SevenNet-l3i5 (machine-learned potential) gives AgW [Pm-3m] a volume per atom of 17 Å³ per atom. rev-vdW-DF2 predicts that NiAl2 [P-3m1] (-0.8% uniaxial strain along [0001]) (remark: doubtful) has a Fermi velocity averaged over the Fermi surface of 5.766 10⁵ m/s. PBE gives Ag2ZnSiSe4 [I-4] (+2% uniaxial strain along [100], other dimensions held) a mean distance to the closest neighbouring atom of 2.443 Å, a distance from silver to the closest atom in its first coordination shell of 2.671 Å and a maximum first-shell bond length around silver of 2.724 Å. HSE06 gives BiAsSe<sub>2</sub> [P3m1, trigonal] a calculated bandgap of 0.0 eV. PBEsol predicts that a two-dimensional structure of HfPt<sub>3</sub>Se<sub>8</sub> (+2.4% equibiaxial in-plane strain) has a mean distance to the closest neighbouring atom of 2.529 Å, a distance between the outermost atomic planes of 3.082 Å, a distance from hafnium to the closest atom in its first coordination shell of 2.675 Å and a maximum first-shell bond length around hafnium of 2.681 Å. PBE predicts that Ba<sub>2</sub>MgIrO<sub>6</sub> [Fm-3m, cubic] (at p = 10 GPa) (remark: not the ground state) has a volume per atom of 13 Å³ per atom. SevenNet-l3i5 (machine-learned potential) gives Mg<sub>4</sub>YNbO<sub>8</sub> [I-4, tetragonal] a Hill shear modulus of 26.74 GPa, a Hill Young's modulus E<sub>H</sub> of 72.25 GPa, an elastic constant C<sub>11</sub> of 105.4 GPa, an elastic constant C<sub>12</sub> of 69.80 GPa, an elastic constant C<sub>13</sub> of 68.60 GPa and an elastic constant C<sub>33</sub> of 102.2 GPa. PBE gives ordered Mg<sub>0.75</sub>Zn<sub>0.25</sub>O [P4/mmm, tetragonal] a formation energy from the elements of -2.3 eV/atom. LDA predicts that pyrite-type CuS<sub>2</sub> (starting from the Pbca phase) has an average DOS within approximately ±0.4 eV of the Fermi level of 0.473 states/eV per atom. LDA gives rock-salt HgTe (remark: without LO-TO splitting) a top zone-centre optical mode of 96 cm^-1. When HgTe (zinc blende, F-43m) is measured, the highest zone-centre phonon is 116 cm⁻¹ (film, 1.5 K, resonant Raman scattering). PET-OMAD-S (machine-learned potential) predicts that RuNi<sub>7</sub>Si<sub>4</sub> [P-3m1, trigonal] (at p = 5 GPa) has a volume per atom of 11 Å³ per atom. r²SCAN predicts that AuCuSnBi [P3m1, trigonal] has a volume per atom of 22 Å³ per atom. PBEsol predicts that Sr2TiPbO6 [P4/mmm] (at 6 GPa) has a volume per atom of 13 Å³ per atom. PBEsol gives zinc-blende SiC a calculated minimum direct band gap of 4.475 eV. In the lab, SiC (F-43m) shows a smallest direct gap of 6.0 eV (cubic, 300 K). PBE predicts that Y<sub>8</sub>CrIn<sub>3</sub> [P6<sub>3</sub>mc, hexagonal] has a largest local magnetic moment (spin contribution) of 3.140 μB. PBEsol predicts that ScInSn [F-43m, cubic] has a formation energy from the elements of 0.0 eV/atom.